First-principles data

Within PBEsol, Nd2NiO4 in Fmmm (at 10 GPa) is found to have a density of electronic states g(E) within roughly 0.4 eV on either side of the Fermi level of 1.442 states/eV per atom and a max. atomic spin moment m_s of 2.892 μ_B. Experiment gives Nd2NiO4 (P42/ncm) an ordered moment of 3.2 μB (for Nd, at 1.5 K, by neutron diffraction, on a polycrystal).
HfPb5C3Ge3 in P3m1 was studied in LDA, where its density of electronic states g(E) within roughly 0.4 eV on either side of the Fermi level equals 0.482 states/eV per atom.
Within PBE, Ru₃Ni₅Ge₂Si₂ in P3m1, No. 156 is found to have a density of electronic states g(E) within roughly 0.4 eV on either side of the Fermi level of 0.628 states/eV per atom.
Ba₄SbNbS₈ in C2/m, No. 12 (-1.2% axial strain in the [010] direction) was studied in PBE (remark: doubtful), where its density of electronic states g(E) within roughly 0.4 eV on either side of the Fermi level equals 0.196 states/eV per atom.
Within PBE, MoReSn2S8 in P3m1 (-3% biaxial strain in the (0001) plane) is found to have a density of electronic states g(E) within roughly 0.4 eV on either side of the Fermi level of 0.300 states/eV per atom.
Within PBEsol, Mo₃Si₃C₅ in Cm, No. 8 (cell parameters taken from Nb₃Si₃C₅) is found to have a density of electronic states g(E) within roughly 0.4 eV on either side of the Fermi level of 0.360 states/eV per atom.
Within SCAN, Cu₆FeGeS₈ in F4̄3m, No. 216 (at 20 gigapascals) is found to have a density of electronic states g(E) within roughly 0.4 eV on either side of the Fermi level of 0.375 states/eV per atom and a spin polarisation of the electronic states near the Fermi level of 15.28 %.
Within PBEsol, the titanium tantalum niobium nitride TiTaNbN₃ in Pmm2, No. 25 (-2% axial strain in the [001] direction) is found to have a density of electronic states g(E) within roughly 0.4 eV on either side of the Fermi level of 0.429 states/eV per atom, an energy difference ΔE with respect to the unstrained lattice of 6.230 meV/atom and a longitudinal stress in uniaxial tension (+) or compression (−) of -9.593 GPa.
the lithium carbide LiC₁₂ in P6/mmm, No. 191 (uniaxially strained by +2.4% along [11̄00], zero transverse strain) was studied in GFN1-xTB (tight binding), where its density of electronic states g(E) within roughly 0.4 eV on either side of the Fermi level equals 0.115 states/eV per atom, its energy difference ΔE with respect to the unstrained lattice equals 14.95 meV/atom and its longitudinal stress in uniaxial tension (+) or compression (−) equals 22.79 GPa.
the vanadium niobium nitride VNb₂N₃ in C2/m, No. 12 was studied in SCAN, where its density of electronic states g(E) within roughly 0.4 eV on either side of the Fermi level equals 0.548 states/eV per atom.
HfZrNb2O8 in Pmm2 was studied in PBE+D3(BJ) (remark: doubtful), where its density of electronic states g(E) within roughly 0.4 eV on either side of the Fermi level equals 0.517 states/eV per atom.
the lithium lanthanum bismuth oxide LiLaBi₂O₇ in I4̄m2, No. 119 (+1.8% shear deformation between [100] and [001]) was studied in r²SCAN (remark: doubtful), where its density of electronic states g(E) within roughly 0.4 eV on either side of the Fermi level equals 0.078 states/eV per atom.